## Ba(PF₆)₂ (barium hexafluorophosphate) (P-1)
r²SCAN results
electronic dielectric permittivity εel (r2SCAN meta-GGA): 1.98

## La1 Mo1 N3 (R3c)
r²SCAN results
electronic dielectric permittivity εel (r2SCAN meta-GGA): 11.80

## Al1 O8 Rb1 Se2 (P-3m1)
r²SCAN results
electronic dielectric permittivity εel (r2SCAN meta-GGA): 2.49

## V₂O₅ (vanadium pentoxide) (C2/m)
r²SCAN results
electronic dielectric permittivity εel (r2SCAN meta-GGA): 4.81
expt.: V2O5 (Pmmn): electronic permittivity = 4

## geikielite (MgTiO3) (R-3)
r²SCAN results
electronic dielectric permittivity εel (r2SCAN meta-GGA): 4.38

## defect chalcopyrite zinc aluminum selenide
r²SCAN results
electronic dielectric permittivity εel (r2SCAN meta-GGA): 5.71

## La2 O5 Sr1 (P6₃/mmc)
r²SCAN results
electronic dielectric permittivity εel (r2SCAN meta-GGA): 3.94

## Cl3 Rb1 Sr1 (Pnma)
r²SCAN results
electronic dielectric permittivity εel (r2SCAN meta-GGA): 2.42

## TlLu(CO3)2 (C2/c)
r²SCAN results
electronic dielectric permittivity εel (r2SCAN meta-GGA): 3.21

## MgCl2·6H2O (C2/m)
r²SCAN results
electronic dielectric permittivity εel (r2SCAN meta-GGA): 2.33

## Rh₂O₃ (rhodium(III) oxide) (R-3m)
r²SCAN results
electronic dielectric permittivity εel (r2SCAN meta-GGA): 14.73

## B1 Br1 F3 Rb1 (Pmn2₁)
r²SCAN results
electronic dielectric permittivity εel (r2SCAN meta-GGA): 2.05

## Li₃ScBr₆ (lithium scandium bromide) (C2)
r²SCAN results
electronic dielectric permittivity εel (r2SCAN meta-GGA): 3.51

## ordered Rb₀.₅Na₀.₅InTe₂ (I422)
r²SCAN results
electronic dielectric permittivity εel (r2SCAN meta-GGA): 7.13

## B3 Ge1 Na1 (Cm)
r²SCAN results
electronic dielectric permittivity εel (r2SCAN meta-GGA): 7.82

## K₂B₆H₆ (potassium hexahydro-closo-hexaborate) (Fm-3m)
r²SCAN results
electronic dielectric permittivity εel (r2SCAN meta-GGA): 2.76

## Ba2BiH (P4/nmm)
r²SCAN results
electronic dielectric permittivity εel (r2SCAN meta-GGA): 8.91

## KB₃H₈ (potassium octahydrotriborate) (Cmcm)
r²SCAN results
electronic dielectric permittivity εel (r2SCAN meta-GGA): 2.53

## SiBO3F (R3)
r²SCAN results
electronic dielectric permittivity εel (r2SCAN meta-GGA): 1.48

## Hg1 K2 O2 (I4/mmm)
r²SCAN results
electronic dielectric permittivity εel (r2SCAN meta-GGA): 2.98

## Pb1 S4 Sc2 (Pnma)
r²SCAN results
electronic dielectric permittivity εel (r2SCAN meta-GGA): 8.56

## Na2LuBiS4 (I-4m2)
r²SCAN results
electronic dielectric permittivity εel (r2SCAN meta-GGA): 8.69

## Hf1 O4 Ra2 (I4/mmm)
r²SCAN results
electronic dielectric permittivity εel (r2SCAN meta-GGA): 4.10

## Cs2AgGaBr6 (P4/mmm)
r²SCAN results
electronic dielectric permittivity εel (r2SCAN meta-GGA): 4.33

## Ba2 O7 Se2 (P2₁/m)
r²SCAN results
electronic dielectric permittivity εel (r2SCAN meta-GGA): 3.03

## Au3 Cl6 Co1 (C2/m)
r²SCAN results
electronic dielectric permittivity εel (r2SCAN meta-GGA): 7.13

## alpha-sodium azide
r²SCAN results
electronic dielectric permittivity εel (r2SCAN meta-GGA): 2.33
expt.: NaN3 (R-3m): electronic permittivity = 2.2

## AgBr (silver bromide) (P4₂/mmc)
r²SCAN results
electronic dielectric permittivity εel (r2SCAN meta-GGA): 3.97
expt.: AgBr (Fm-3m): electronic permittivity = 4.6 (table mostly at 300 K)

## Cu1 K1 Se1 (P6₃/mmc)
r²SCAN results
electronic dielectric permittivity εel (r2SCAN meta-GGA): 6.56

## LiGaO2 (P41212)
r²SCAN results
electronic dielectric permittivity εel (r2SCAN meta-GGA): 3.03
expt.: LiGaO2 (Pna21): electronic permittivity = 2.99 (along a, spectroscopic ellipsometry)

## Hf1 N2 Zn1 (P3m1)
r²SCAN results
electronic dielectric permittivity εel (r2SCAN meta-GGA): 7.47

## NaH4BO4 (Cc)
r²SCAN results
electronic dielectric permittivity εel (r2SCAN meta-GGA): 2.25